Computed values

ZnCdTe₂ in P4̄m2, ε_biax = -1.2% in the (110) plane / bond-order (force field) / average volume per atom 30 Å^3/atom
WHfN₂ in P6̄m2 / LDA / C13 185.7 GPa / C33 694.4 GPa / C44 219.7 GPa / Poisson's ratio (Voigt–Reuss–Hill average) 0.237 / polycrystalline longitudinal elastic wave velocity vl 6.469 km/s / polycrystalline transverse sound velocity 3.796 km/s
MoWO₆ in P2₁, -2.25% axial strain along [010] at fixed cross-section / PBE / directionally averaged hole effective mass (harmonic mean) 1.684 m_e
AlGaAsSb in P3m1 / PET-OMAD-S (machine-learned potential) / average volume per atom 26 Å^3/atom
smithsonite (zinc carbonate), (101̄0) plane strained biaxially by -3%, remaining dimensions unchanged / PBE / theoretical lowest direct band-gap energy E_dir 4.677 eV
GeSi2O6 in C2, +1% biaxial strain in the (001) plane / rigid-ion Morse (force field) / average volume per atom 14 Å^3/atom
Ti₃ZnLa₂O₁₀ in I4̄m2, at p = 8 GPa / PBE / lattice parameter a 3.814 Å / c-axis lattice parameter 26.25 Å / theoretical density 5.626 g/cm^3 / average nearest-neighbor distance 1.965 Å / shortest bond length from La to its first coordination sphere 2.481 Å / first-shell La bond distance (max.) 2.874 Å
TaFeO₂Se₂ in P2/m, [001] axis strained uniaxially by +1.5% / PET-OMat-S (machine-learned potential) / average volume per atom 17 Å^3/atom
manganese monosilicide in F4̄3m / r²SCAN / net spin moment 1.4 μB/atom [measured: MnSi (cubic B20, P213): saturation moment per atom = 0.2 μB (single crystal, SQUID magnetometry)]
LiKS in P6₃/mmc / PET-OMAD-S+D3(BJ) (machine-learned potential) / average volume per atom 21 Å^3/atom
SnSiO₄ in Cmmm, ε_biax = +2% in the (001) plane / rigid-ion Morse (force field) (remark: without LO-TO splitting) / highest Γ-point phonon frequency 897 cm-1
Al₃As₂Sb in P3m1, ε_biax = -3% in the (112̄0) plane / PBEsol / average volume per atom 24 Å^3/atom
cubic perovskite barium titanate, [110] axis strained uniaxially by +1% / PET-OMAD-S (machine-learned potential) / average volume per atom 13 Å^3/atom [measured: unstrained BaTiO3 (Pm-3m): volume = 12.86 Å³/atom (diffraction)]
In₄SbAs₃ in P3m1, ε_biax = -1.6% in the (0001) plane / SevenNet-l3i5 (machine-learned potential) / average volume per atom 31 Å^3/atom
Li2TaNbO6 in R3, +2% uniaxial strain along [0001], other dimensions held / HSE06@PBE / theoretical lowest direct band-gap energy E_dir 5.437 eV
molybdenum mononitride in P6₃/mmc, (0001) plane strained biaxially by +1.6%, remaining dimensions unchanged / PET-OMAD-S (machine-learned potential) / E_strain 11.23 meV/atom / average of the two in-plane principal stresses (tension taken as positive) 11.07 GPa